DFT results

At the DFT (PBEsol) level, TiLu2MgO6 (P21/c) shows a cell volume per atom of 10.9 Å^3/atom.
According to DFT (PBEsol), NbHf2CN2 (I4mm) has a cell volume per atom of 11.4 Å^3/atom.
According to DFT (r2SCAN), PbLaO (P4/nmm) has a cell volume per atom of 24.3 Å^3/atom.
According to PET-OMAD-S+D3(BJ) (machine-learned potential), gallium monosulfide (C2/m) has a cell volume per atom of 20.0 Å^3/atom. When GaS (P63/mmc) is measured, the volume is 21.57 Å³/atom (diffraction).